HSE12s run on SrB2S4 (space group R-3), P substituting for S (2-fold site), 1 in 24 finished: computed widest gap near the Fermi level = 1.702 eV, computed gap between filled and empty levels = 1.365 eV, net spin moment of the cell = 1 μB, largest spin moment on one atom = 0.243 μB
DD-RSH-CAM run on ilmenite LN finished: computed widest gap near the Fermi level = 6.920 eV, computed gap between filled and empty levels = 6.920 eV; vs lab value: LiNbO3 (R3c): band gap = 4.0 eV (approximate)
HLE16 run on Cd3KLiO4 (space group No. 8), Hg replacing Cd (HgCd) (site 2 of 3), 6.67% Hg finished: computed widest gap near the Fermi level = 2.069 eV, computed gap between filled and empty levels = 2.069 eV
PBEsol+U run on 2H delafossite silver aluminum oxide, Se replacing Al (SeAl), 1 in 8 finished: computed widest gap near the Fermi level = 1.263 eV, computed gap between filled and empty levels = 0.000 eV; vs lab value: undoped AgAlO2 (orthorhombic β, Pna21): band gap = 2.95 eV
HSE06 run on PbGe2Br6 (space group R-3m), neutral Br vacancy (site 1 of 3), 36-atom cell (remark: doubtful: the cells may differ in a second way, such as a distortion that only some of them made, so their differences needn't come from the stated change) finished: computed widest gap near the Fermi level = 0.940 eV
GW (G0W0 from r2SCAN) run on yttrium oxyorthogermanate (Y2GeO5) (space group No. 15) finished: computed widest gap near the Fermi level = 6.080 eV, computed gap between filled and empty levels = 6.080 eV
r2SCAN+D3(BJ) run on Na2Cu3Ge4O12 (space group P-1) (remark: not the ground state; doubtful: this method may have relaxed the cell to another structure than the given one) finished: computed widest gap near the Fermi level = 1.293 eV, computed gap between filled and empty levels = 1.293 eV
HSE06 run on scheelite lutetium orthovanadate, Gd replacing vanadium (Gd_V), 1 in 4 (remark: doubtful) finished: computed widest gap near the Fermi level = 2.207 eV; vs lab value: undoped LuVO4 (I41/amd): band gap = 3.8 eV (single crystal)
HSE06 run on zirconium diiodide (ZrI2), neutral I vacancy (VI) (site 1 of 2) in a sheet, 36-atom cell finished: computed widest gap near the Fermi level = 0.671 eV, computed gap between filled and empty levels = 0.671 eV, net spin moment of the cell = 1 μB, largest spin moment on one atom = 0.477 μB
HSE06 run on CdMgS8Zn6 (space group No. 111), neutral Zn vacancy (VZn) (site 1 of 3), 32-atom cell finished: computed widest gap near the Fermi level = 2.313 eV, computed gap between filled and empty levels = 0.196 eV, net spin moment of the cell = 1.99 μB, largest spin moment on one atom = 0.295 μB
HSE06 run on AlBiO6Sr2 (space group No. 87), neutral Sr vacancy (VSr), 30-atom cell (remark: doubtful: a hybrid seldom loses a moment, so this one has probably kept a false state from its start) finished: computed widest gap near the Fermi level = 3.159 eV, computed gap between filled and empty levels = 0.000 eV, net spin moment of the cell = 0.000 μB, largest spin moment on one atom = 0.000 μB
TM run on CaCl6RbV (space group No. 149) finished: computed widest gap near the Fermi level = 1.825 eV, computed gap between filled and empty levels = 0.000 eV
r2SCANh run on 15R-silicon carbide finished: computed widest gap near the Fermi level = 2.915 eV, computed gap between filled and empty levels = 2.915 eV; vs lab value: band gap = 2.99 eV (15R, indirect)
LAK run on Ba2BiNbO6 (space group No. 87) finished: computed widest gap near the Fermi level = 2.722 eV, computed gap between filled and empty levels = 2.722 eV; vs lab value: Ba2BiNbO6 (double perovskite, R-3): band gap = 2.8 eV (film, 300 K, UV-vis-NIR absorption)
r2SCAN+rVV10 run on trirutile zinc tantalate finished: computed widest gap near the Fermi level = 3.427 eV, computed gap between filled and empty levels = 3.427 eV; vs lab value: ZnTa2O6 (Pbcn): band gap = 4.36 eV
HSE06 run on Ge3Si2 (space group No. 44), neutral native Si interstitial (Si_i), 30-atom cell finished: computed widest gap near the Fermi level = 0.287 eV, computed gap between filled and empty levels = 0.000 eV; vs lab value: Si0.4Ge0.6 (alloy, amorphous): optical gap = 1.53 eV (film, hydrogenated (about 10 at.% H), E04 gap (absorption 10^4 cm-1), photothermal deflection spectroscopy)
SCAN run on tetragonal barium molybdate, Cd replacing Mo (CdMo), 1 in 4 (remark: doubtful) finished: computed widest gap near the Fermi level = 2.514 eV; vs lab value: undoped BaMoO4 (scheelite, I41/a): optical gap = 4.3 eV (powder, solid-state synthesis at 900 C, crystallite size 154 nm, UV-Vis absorption)
HSE06 run on trirutile O6Ta2V (remark: not the ground state) finished: computed widest gap near the Fermi level = 1.486 eV, computed gap between filled and empty levels = 1.486 eV, largest spin moment on one atom = 2.343 μB
PBEsol run on MgSe2Te4Zn5 (space group No. 156), neutral Mg-on-Se antisite defect (MgSe) (site 2 of 2), 36-atom cell finished: computed widest gap near the Fermi level = 0.484 eV, computed gap between filled and empty levels = 0.000 eV
HSE06 run on AlAs4Ga3 (space group No. 115) (remark: doubtful: differences from other cells or methods may come from unequal k-meshes, smearings or other settings) finished: computed widest gap near the Fermi level = 1.708 eV; vs lab value: Ga0.75Al0.25As (alloy, F-43m): band gap = 1.81 eV (film, 300 K, direct, reflectivity)
HSE06 run on GaIn3N4 (space group No. 115) finished: computed widest gap near the Fermi level = 0.875 eV, computed gap between filled and empty levels = 0.875 eV
r2SCAN+SOC run on GeMg2N4Si (space group No. 31) finished: computed widest gap near the Fermi level = 3.064 eV, computed gap between filled and empty levels = 3.064 eV
HSE06+D3(BJ) run on antimony sulfide (Sb2S3) (space group No. 2), Pb replacing Sb (PbSb) (site 3 of 4), 1 in 16 (remark: doubtful: the cells may differ in a second way, such as a distortion that only some of them made, so their differences needn't come from the stated change) finished: computed widest gap near the Fermi level = 1.900 eV; vs lab value: undoped Sb2S3 (orthorhombic, Pnma): band gap = 1.7 eV (300 K)
HSE06+D3(BJ) run on Ga3AlB4N8 (space group Pm) finished: computed widest gap near the Fermi level = 1.674 eV, computed gap between filled and empty levels = 1.674 eV